{"formula": "V3B2", "sg": "P4/mbm", "xc": "HSE06", "density of electronic states g(E) within roughly 0.4 eV on either side of the Fermi level [states/eV per atom]": 0.259}
{"formula": "magnesium palladium silicide (Mg2Pd3Si)", "sg": "R-3m", "case": "neutral palladium antisite on the silicon site, 24-atom cell", "xc": "GGA-PBEsol", "density of electronic states g(E) within roughly 0.4 eV on either side of the Fermi level [states/eV per atom]": 0.356}
{"formula": "intermetallic Li3Ag2Cu", "sg": "Amm2", "xc": "AM05", "density of electronic states g(E) within roughly 0.4 eV on either side of the Fermi level [states/eV per atom]": 0.308}
{"formula": "hafnium ruthenium silicide (Hf4Ru7Si6)", "sg": "Im-3m", "case": "neutral vacant hafnium site, 34-atom cell", "xc": "r²SCAN", "density of electronic states g(E) within roughly 0.4 eV on either side of the Fermi level [states/eV per atom]": 0.649}
{"formula": "yttrium germanide (Y2Ge)", "sg": "P31m", "xc": "OFR2", "density of electronic states g(E) within roughly 0.4 eV on either side of the Fermi level [states/eV per atom]": 1.178}
{"formula": "intermetallic NiCu3Al2", "sg": "P3m1", "case": "silicon substitutional on aluminum (site 3 of 4), 25% Si", "xc": "LDA", "density of electronic states g(E) within roughly 0.4 eV on either side of the Fermi level [states/eV per atom]": 0.527, "net magnetic moment of the simulation cell (spin only) [Bohr magnetons]": 0.001, "largest local spin magnetic moment μ_spin [Bohr magnetons]": 0.001}
{"formula": "intermetallic MgCo6Zn6", "sg": "Immm", "xc": "GGA-PBEsol", "density of electronic states g(E) within roughly 0.4 eV on either side of the Fermi level [states/eV per atom]": 0.810, "spin polarization P close to the Fermi level [%]": -54.13, "largest local spin magnetic moment μ_spin [Bohr magnetons]": 1.374}
{"formula": "MgAuCu2", "sg": "I4/mmm", "case": "Pd substituting for Au, 20% Pd", "xc": "HSE06", "density of electronic states g(E) within roughly 0.4 eV on either side of the Fermi level [states/eV per atom]": 0.249}
{"formula": "Bi2AsTe", "sg": "R-3m", "xc": "GGA-PBEsol", "density of electronic states g(E) within roughly 0.4 eV on either side of the Fermi level [states/eV per atom]": 0.512}
{"formula": "Nb3Cu2", "sg": "I4/mmm", "xc": "GGA-PBEsol", "density of electronic states g(E) within roughly 0.4 eV on either side of the Fermi level [states/eV per atom]": 0.619}
{"formula": "titanium molybdenum germanide (TiMoGe4)", "sg": "Pmn21", "xc": "BEEF-vdW", "density of electronic states g(E) within roughly 0.4 eV on either side of the Fermi level [states/eV per atom]": 0.580}
{"formula": "intermetallic Mg4Sc5Al", "sg": "P4/mmm", "case": "neutral aluminum antisite on the magnesium site (8-fold site), 40-atom cell", "xc": "r²SCAN", "density of electronic states g(E) within roughly 0.4 eV on either side of the Fermi level [states/eV per atom]": 0.844}
{"formula": "La6SnP2Se3", "sg": "P-1", "case": "neutral selenium interstitial, 36-atom cell", "xc": "rMS-RPBEl", "density of electronic states g(E) within roughly 0.4 eV on either side of the Fermi level [states/eV per atom]": 0.366}
{"formula": "blue gold (AuIn2)", "xc": "LDA", "density of electronic states g(E) within roughly 0.4 eV on either side of the Fermi level [states/eV per atom]": 0.322}
{"formula": "intermetallic MgCu3Zn2", "sg": "P63/mmc", "xc": "r2SCAN+D4", "density of electronic states g(E) within roughly 0.4 eV on either side of the Fermi level [states/eV per atom]": 0.233}
{"formula": "zirconium aluminum gallium phosphide (Zr6AlGaP)", "sg": "P-6", "xc": "GGA-PBEsol", "density of electronic states g(E) within roughly 0.4 eV on either side of the Fermi level [states/eV per atom]": 0.968, "polycrystalline shear modulus in the Voigt-Reuss-Hill approximation [GPa]": 61.55, "VRH Young's modulus [GPa]": 158.3, "highest phonon frequency at q = 0 for the cell used in the calculation [1/cm]": 374.3, "ΔE_mix vs. P-62m Zr6Al2P and P-62m Zr6Ga2P [meV per atom]": 0.067, "Poisson's ratio (Voigt–Reuss–Hill average)": 0.286}
{"formula": "CuTiZrS4", "sg": "Imma", "xc": "HISS", "density of electronic states g(E) within roughly 0.4 eV on either side of the Fermi level [states/eV per atom]": 0.355}
{"formula": "intermetallic Ti2Au", "sg": "I4/mmm", "case": "neutral vacant gold site, 27-atom cell", "xc": "rMS-RPBEl", "density of electronic states g(E) within roughly 0.4 eV on either side of the Fermi level [states/eV per atom]": 0.717}
{"formula": "intermetallic Hf2WPt", "sg": "Cmmm", "xc": "HSEsol", "density of electronic states g(E) within roughly 0.4 eV on either side of the Fermi level [states/eV per atom]": 0.503}
{"formula": "zirconium platinum palladium silicide (Zr2Pt3PdSi4)", "sg": "P-4m2", "case": "neutral palladium interstitial, 40-atom cell", "xc": "MS1", "density of electronic states g(E) within roughly 0.4 eV on either side of the Fermi level [states/eV per atom]": 0.393}
{"formula": "strontium magnesium gold silicide (Sr2MgAu4Si3)", "sg": "P-4m2", "case": "germanium substitutional on silicon (4-fold site), 1 in 12", "xc": "r2SCAN+rVV10", "density of electronic states g(E) within roughly 0.4 eV on either side of the Fermi level [states/eV per atom]": 0.365}
{"formula": "tin telluride (Sn5Te7)", "sg": "P-3m1", "xc": "r²SCAN", "density of electronic states g(E) within roughly 0.4 eV on either side of the Fermi level [states/eV per atom]": 0.477}
{"formula": "Au4AgCu2Sn5", "sg": "P3m1", "xc": "HSE06", "density of electronic states g(E) within roughly 0.4 eV on either side of the Fermi level [states/eV per atom]": 0.320}
{"formula": "Hf2TiSSe5", "sg": "P1", "xc": "rev-vdW-DF2", "density of electronic states g(E) within roughly 0.4 eV on either side of the Fermi level [states/eV per atom]": 0.218}
{"formula": "SrSn4", "sg": "C2/c", "case": "Sb substituting for Sn (11-fold site), 1 in 24", "xc": "mBEEF", "density of electronic states g(E) within roughly 0.4 eV on either side of the Fermi level [states/eV per atom]": 0.465}
{"formula": "strontium zirconium aluminum oxide (Sr2ZrAlO6)", "sg": "Fm-3m", "case": "neutral vacant zirconium site, 40-atom cell", "xc": "r²SCAN", "density of electronic states g(E) within roughly 0.4 eV on either side of the Fermi level [states/eV per atom]": 0.809}
{"formula": "calcium nickel antimonide (Ca6NiSb2)", "sg": "P-62m", "case": "arsenic substitutional on antimony, 1 in 12", "xc": "HSE06", "density of electronic states g(E) within roughly 0.4 eV on either side of the Fermi level [states/eV per atom]": 0.479}
{"formula": "rock-salt InAs", "sg": "Fm-3m", "case": "Zr substituting for In, 1 in 16", "xc": "r²SCAN", "remark": "doubtful", "density of electronic states g(E) within roughly 0.4 eV on either side of the Fermi level [states/eV per atom]": 0.468}
{"formula": "Fe3Si", "sg": "Fm-3m", "case": "Pd substituting for Fe (next to 8 Fe), 8.33% Pd", "xc": "HSE06", "density of electronic states g(E) within roughly 0.4 eV on either side of the Fermi level [states/eV per atom]": 0.471, "spin polarization P close to the Fermi level [%]": -44.40, "net magnetic moment of the simulation cell (spin only) [Bohr magnetons]": 28.46, "largest local spin magnetic moment μ_spin [Bohr magnetons]": 2.868}
{"formula": "yttrium oxide (Y4O)", "sg": "Pm-3m", "case": "lutetium substitutional on yttrium (12-fold site), 1 in 32", "xc": "rev-vdW-DF2", "density of electronic states g(E) within roughly 0.4 eV on either side of the Fermi level [states/eV per atom]": 1.172}
{"formula": "intermetallic Rh8Pt3", "sg": "C2/m", "case": "gold substitutional on rhodium (site 1 of 4), 1 in 24", "xc": "AM05", "density of electronic states g(E) within roughly 0.4 eV on either side of the Fermi level [states/eV per atom]": 1.550}
{"formula": "Heusler MnRu2Sb", "xc": "LDA", "density of electronic states g(E) within roughly 0.4 eV on either side of the Fermi level [states/eV per atom]": 0.584, "spin polarization P close to the Fermi level [%]": 83.36, "largest local spin magnetic moment μ_spin [Bohr magnetons]": 3.294, "experiment": "ordered moment = 4.4 μB (for Mn, neutron diffraction)"}